Calculated properties

1. MgZn2(AsO4)2 (space group P21/c): DFT-r2SCAN volume 13.2 Å³/atom
2. Na₄CdP₂ (space group No. 166): r2SCAN+rVV10 volume 25.9 Å³/atom
3. Sr(PF₆)F (space group No. 2): DFT-r2SCAN volume 13.0 Å³/atom
4. Ba₃MnSb₂O₆ (space group No. 164): r2SCAN+U volume 17.6 Å³/atom
5. CsYZnTe₃ (space group No. 63): r2SCAN+rVV10 volume 35.6 Å³/atom; vs experimental value: volume = 35.46 Å³/atom (153 K, diffraction)
6. Hf3Rh2In3 (space group P-62m): DFT-r2SCAN volume 19.6 Å³/atom
7. KNaPrNbO₅ (space group No. 129): DFT-r2SCAN volume 15.3 Å³/atom
8. Cu₂ZnIn₂S₅ (space group No. 8): DFT-r2SCAN volume 20.9 Å³/atom
9. BaV₄O₈ (space group No. 12): r2SCAN+U volume 14.6 Å³/atom
10. Pb₉TiO₁₁ (space group No. 75): r2SCAN+rVV10 volume 18.1 Å³/atom
11. Sb3Te2S (space group P-3m1): r2SCAN+rVV10 volume 30.3 Å³/atom
12. CrN (space group No. 194): DFT-r2SCAN volume 8.8 Å³/atom; vs experimental value: CrN (Fm-3m): volume = 8.92 Å³/atom (diffraction)
13. Sr₂La₂MgTi₃O₁₂ (space group No. 1): DFT-r2SCAN volume 12.1 Å³/atom
14. Zr₅Ti₇O₂₄ (space group No. 3): DFT-r2SCAN volume 11.0 Å³/atom
15. CdSnGeAsP (space group No. 1): DFT-r2SCAN volume 24.1 Å³/atom
16. Na₂UF₆ (space group No. 147): r2SCAN+U volume 12.8 Å³/atom; vs experimental value: Na2UF6 (P3): volume = 13.01 Å³/atom (diffraction)
17. AgIrAsO₆ (space group No. 163): DFT-r2SCAN volume 11.8 Å³/atom
18. ZrSiSe (space group No. 129): DFT-r2SCAN volume 18.8 Å³/atom; vs experimental value: volume = 18.30 Å³/atom (diffraction)
19. ZnInPS (space group No. 160): DFT-r2SCAN volume 22.9 Å³/atom
20. alpha-CuAlCl₄: DFT-r2SCAN volume 24.6 Å³/atom; vs experimental value: CuAlCl4 (Pna21): volume = 25.06 Å³/atom (293 K, diffraction)
21. Ba6Re2ON6 (space group R-3): DFT-r2SCAN volume 22.2 Å³/atom
22. V₂MoO₈ (space group No. 8): r2SCAN+rVV10 volume 12.9 Å³/atom; vs experimental value: V2MoO8 (Cmm2): volume = 13.18 Å³/atom (diffraction)
23. NaAlH₄ (space group No. 88): DFT-r2SCAN volume 11.3 Å³/atom; vs experimental value: volume = 11.92 Å³/atom (diffraction)
24. LaCrOS₂ (space group No. 62): DFT-r2SCAN volume 17.7 Å³/atom; vs experimental value: volume = 17.41 Å³/atom (diffraction)
25. Sr2CuO2Cl2 (space group I4/mmm): DFT-r2SCAN volume 17.7 Å³/atom; vs experimental value: volume = 17.63 Å³/atom (diffraction)
26. CaCu₃Fe₂Sb₂O₁₂ (space group No. 201): r2SCAN+U volume 10.6 Å³/atom
27. K₂MgMo₂O₈·2H₂O (space group No. 2): DFT-r2SCAN volume 13.1 Å³/atom
28. SnMo(PO₄)₂ (space group No. 12): r2SCAN+U volume 13.3 Å³/atom
29. WMo₂Se₆ (space group No. 187): r2SCAN+rVV10 volume 21.3 Å³/atom
30. Sr₃Ti₂O₅F₄ (space group No. 139): DFT-r2SCAN volume 12.5 Å³/atom
31. Sr₂YMoO₆ (space group No. 12): r2SCAN+U volume 14.0 Å³/atom
32. CaBi₂O₄ (space group No. 12): r2SCAN+rVV10 volume 16.9 Å³/atom